First-principles data

| crystal | symmetry | case | theory | volume [Å³ per atom] | expt. |
|---|---|---|---|---|---|
| V2SiO5 | I41/amd, #141 | -1.5% [001] uniaxial strain | r2SCAN | 11.1 | - |
| hexagonal CrSi2 | - | - | BLYP | 12.4 | volume 12.02 Å³/atom (diffraction) |
| TiIrRhPb | I-4m2, #119 | - | vdW-DF3-opt2 | 16.3 | - |
| Cd2Zn3S2Te3 | R3m, #160 | at 1 GPa | LDA | 25.1 | - |
| 2H delafossite YCuO2 | - | -1% (0001) biaxial strain | BLYP | 15.9 | - |
| RbAgCl2 | P4/nmm, #129 | - | MS-B86bl | 32.6 | - |
| CaZn2GaAl | Imm2, #44 | - | MACE-MPA-0 (machine-learned potential) | 19.4 | - |
| cubic double perovskite Ba2ScTaO6 | - | - | r2SCAN | 14.0 | - |
| Mg3Pd4In2 | P-3m1, #164 | - | r²SCAN+SOC | 17.0 | - |
| MgGa2Ge | P4/mmm, #123 | - | MS-B86bl | 18.5 | - |
| Au2In3Sb | P-4m2 | - | r²SCAN+SOC | 24.3 | - |
| Nb5Hf | C2/m, #12 | -0.5% [100] uniaxial strain | PBEsol | 18.1 | - |
| β-W | - | +2.4% (110) biaxial strain | PBEsol | 16.4 | unstrained W (Pm-3n): volume 16.42 Å³/atom (diffraction) |
| NaLaHfO4 | P4/nmm, #129 | - | PET-OMat-S (machine-learned potential) | 15.1 | - |
| AlGa3SbAs3 | Pm, #6 | - | HSE06 | 24.4 | - |
| ZrSc2Pt3Pd3In3 | Imm2 | +2% biaxial strain in the (100) plane | PET-MAD-S 1.6 (machine-learned potential) | 18.0 | - |
| InScCu2 | Immm | - | PBEsol | 15.8 | InScCu2 (Fm-3m): volume 16.09 Å³/atom (diffraction) |
| K2NaAs | F-43m, #216 | - | PET-OMat-S (machine-learned potential) | 30.0 | - |
| CoO | R3m, #160 | - | HSE06 | 11.9 | CoO (Fm-3m): volume 9.71 Å³/atom (diffraction) |
| Ga2In2TeS3Se2 | P1, #1 | - | HSE06 | 27.7 | - |
| Ni5Ag3 | Cmmm | - | PET-OMat-S (machine-learned potential) | 13.3 | - |
| Si2CGe | P63mc, #186 | -1.5% (0001) biaxial strain | r²SCAN+D3(BJ) | 14.7 | - |
| Pd7Au | Fm-3m, #225 | - | LDA | 14.5 | - |
| Ti2NiAu | P4mm, #99 | -2.4% (100) biaxial strain | r2SCAN | 14.8 | - |